Task: estimate the r2SCAN result for the Mn1 Ni2 P2 Sc1 (0 1 0) surface in Pmc2₁, no. 26 (6.9-Å-thick slab) (remark: doubtful: it includes the strain energy of another functional's geometry).
Answer: γ_surf 1.8 J m⁻²

Q: What does PBE give for Co2 Sc2 Si1 Sn1 in Fmm2, no. 42?
A: The D(E) averaged from about 0.4 eV below to about 0.4 eV above E_F is 0.920 states/eV per atom, the spin polarization near E_F is 4.86 % and the max. atomic spin moment m_s is 0.051 Bohr magnetons.

Q: What does PBEsol give for B4 Nb1 Ta2 Ti1 in P2/m, no. 10?
A: The lattice parameter a is 5.563 Å, the b is 3.217 Å, the c is 5.561 Å, the ρ_calc is 9.660 g/cm3, the mean nearest-neighbour (NN) spacing is 2.264 Å and the average distance d_avg from Nb to the 6 nearest atoms is 2.273 Å.

Task: estimate the WC result for the rutile molybdenum dioxide (0 0 1) surface (6.7-Å-thick slab).
Answer: γ_surf 1.7 J m⁻²

Task: estimate the PBEsol result for CuPt-ordered GaAlAs2 in R3m.
Answer: mean atomic volume 23 Å³ per atom

Task: estimate the PBEsol result for the (11-20) surface of Ga2AlAs3 in P3m1 (8.1 Å film).
Answer: calculated lowest direct band-gap energy E_dir 1.281 eV

Q: What does r2SCAN give for Al1 In1 Sb2 in P3m1, no. 156?
A: The lattice parameter a is 4.487 Å, the c is 7.402 Å, the ρ_calc is 4.959 g/cm3, the mean nearest-neighbour (NN) spacing is 2.719 Å and the minimum interatomic distance is 2.681 Å.

Q: What does r2SCAN+D4 give for Al1 As1 Au1 Br1 in Cc, no. 9 (remark: doubtful: it includes the strain energy of another functional's geometry)?
A: The formation energy is -0.5 eV/atom.

Q: What does r2SCAN give for C6 Si5 Sn1 in P31m, no. 157?
A: The lattice parameter a is 5.462 Å and the c is 5.171 Å.

Task: estimate the PBEsol result for the Ge1 Sn1 (0001) surface in R3̄m, no. 166 (slab thickness 7.2 Å, H-passivated).
Answer: D(E) averaged from about 0.2 eV below to about 0.2 eV above E_F 0.026 states/eV per atom

Q: What does PET-MAD-S 1.6 (machine-learned potential) give for cubic indium nitride?
A: The formation energy is -0.1 eV/atom.
Experiment gives InN (wurtzite, P63mc) a formation enthalpy of -4.6 kcal/mol (298 K).

Q: What does PBE give for the (11-20) surface of NbBSi2 in R3m (7.8 Å film) (remark: doubtful: it includes the strain energy of another functional's geometry)?
A: The γ_surf is 1.5 J m⁻².

Q: What does HSE06@PBE give for a (101) thin film of hafnium oxide (HfO₂) (with a thickness of about 9 Å)?
A: The calculated energy gap is 6.2 eV.

Task: estimate the PBEsol result for Sr2ZrSnO6 in P4/mmm.
Answer: mean electronic dielectric constant ε_∞ 4.354, zero-frequency electronic refractive index (directional average) 2.087 and Δn (n_e − n_o) -0.002

Q: What does PBE give for the (11-20) surface of CsRbI2 in R-3m (10.8 Å film)?
A: The IP is 5.2 eV.

Task: estimate the HSE06@PBE result for a nanosheet of alpha-molybdenum ditelluride (3-layer-thick film).
Answer: calculated lowest direct band-gap energy E_dir 1.573 eV
In the lab, bulk MoTe2 (P63/mmc) shows a smallest direct gap of 1.03 eV (room-temperature photoluminescence).